Simulation summary

CdHgSeTe [P2, #3], point defect Tl_{Cd} (next to 1 Se and 3 Te), 1-in-6 replacement by r2SCAN -> lattice parameter along the a axis 7.731 angstrom, b lattice parameter 4.359 angstrom, unit cell dimension c 10.24 angstrom, average distance from the dopant site to its 4 nearest neighbors 3.152 angstrom, relative change in mean atomic volume 0.584 %
ScPd5Ag2 [I4/mmm, #139], (100) facet, t_film = 8.0 Å by PBEsol -> density of electronic states g(E) within roughly 0.2 eV on either side of the Fermi level 0.568 states/eV per atom
orthorhombic CdP2, point defect Fe_{Cd}, 25% Fe-doped by PBEsol (remark: doubtful: the moment doesn't fit the electron count, so bands are partly filled on this k-mesh) -> net spin magnetisation per cell 3.893 μ_B, maximum site-projected spin moment 2.775 μ_B
VOF2 [Imm2, #44] by r2SCAN+D3(BJ) -> maximum site-projected spin moment 1.081 μ_B
NbAs2 [C2/m, #12], point defect Fe_{As} (8-fold site), 1-in-24 replacement by PBEsol+SOC -> net spin magnetisation per cell 1.022 μ_B, maximum site-projected spin moment 2.239 μ_B, magnitude of the largest atomic orbital magnetic moment 0.069 μ_B
GaAl2N3 [P4/nmm, #129], point defect P_{N} (next to 5 Al and 1 Ga), 1-in-24 replacement by HSE06 -> substitution energy 5.57 eV
C54 TiGe2 [Fddd, #70] by optB88-vdW -> volume 16.7 Å3/atom; vs expt.: volume = 15.97 Å³/atom (diffraction)
SrAuSbTe3 [P21/m, #11], (010) facet, t_film = 8.8 Å by HSE06 -> mean nearest-neighbour (NN) spacing 2.826 angstrom, vertical distance between the film's topmost and bottommost nuclei 7.879 angstrom, smallest interatomic separation 2.634 angstrom